crystal	space group	theory	mean atomic volume [Å^3/atom]	measured
tetragonal Rh8Pd	I4/mmm	r²SCAN	13.8	-
rhombohedral Ba8Ir4AlGa3	R3m	r²SCAN	37.5	-
orthorhombic Sr2Pd3ZnAl2Ga2	I212121	PET-OMat-S (machine-learned potential)	20.6	-
VWTaC3	P3m1	PET-OMAD-S (machine-learned potential)	10.0	-
monoclinic MgZn5SSe5	Pm	SevenNet-l3i5+D3(BJ) (machine-learned potential)	22.7	-
Nb2Pt	P4/nmm	MACE-MPA-0 (machine-learned potential)	17.2	-
trigonal CsLiTiF6	P312	PET-MAD-S 1.6 (machine-learned potential)	17.1	CsLiTiF6 (Pbcn): volume = 15.73 Å³/atom (295 K, diffraction)
rhombohedral Sc3Rh4Zn	R-3m	PBEsol	15.3	-
AuAlS2	P42/m	MACE-MPA-0 (machine-learned potential)	27.9	-
trigonal Na2ThF6	P-31m	PBEsol	15.7	-
trigonal CsPdO6I	P312	r²SCAN	17.6	-
monoclinic Mg2ZnO3	P2/m	SevenNet-l3i5+D3(BJ) (machine-learned potential)	9.5	-